How well do first-principles methods describe Fe2(PO4)Cl (C2/c)?

Volume
- calculated, r²SCAN+U: 13.69 Å³/atom
- experiment: 13.54 Å³/atom (diffraction)